First-principles data

Calculations on γ2-Mn5Al8 in R3m with r²SCAN yield a density of 4.33 g/cm³, an energy above competing phases of 107 meV/atom, a cohesive energy of 3.64 eV/atom and a states at Fermi level of 0.41 per eV per atom.
With learned potential, on a structure that it relaxed and DFT didn't, we obtain for the (0001) rhombohedral Li2BaZn surface in R3m (slab: large) an adsorption energy of H by a learned potential, on a structure that it relaxed and DFT didn't of -0.553 eV, an adsorption energy of CO by a learned potential, on a structure that it relaxed and DFT didn't of -0.91 eV and an adsorption energy of H less that of CO by a learned potential, on a structure that it relaxed and DFT didn't of 0.35 eV.
Calculations on monoclinic Na2PdF5 in C2/c with r2SCAN+rVV10 yield a shear modulus of 13 GPa and a Young's modulus of 35 GPa.
With r²SCAN, we obtain for orthorhombic Sc2W3O12 a formation energy of -2.79 eV per atom. In the lab, it shows a formation enthalpy of -4657 kJ/mol.
With HSE06, we obtain for tetragonal CdZn4Se5 in I-4m2 a calculated band gap of 2.06 eV. In the lab, Cd0.2Zn0.8Se (alloy, zincblende, F-43m) shows a band gap of 2.37 eV (film, 300 K, spectroscopic ellipsometry).
With r2SCAN+rVV10, we obtain for half-Heusler LiInGe in F-43m (no spin) a volume of 20.8 Å³ per atom.
Calculations on Ag2HgSI2 in Cmc21 with r2SCAN+rVV10 yield a bulk modulus of 30 GPa.
Calculations on orthorhombic Al16Ti7RuO40 in Fmm2 with r²SCAN yield a volume of 10.2 Å³ per atom.
With HSE06, we obtain for tetragonal CaYAlO4 in I4mm a calculated band gap of 5.13 eV.
With r²SCAN, we obtain for the (321) tetragonal Pt12Si5 surface in I4/m (remark: perhaps lowered by a distortion) a surface energy of 1.41 J/m².
Calculations on cubic Ca6HfS8 in Fm-3m with r²SCAN yield a formation energy of -2.34 eV per atom.
Calculations on cubic Be3N2 with r2SCAN+rVV10 yield a net magnetic moment of 0.00 μB per atom.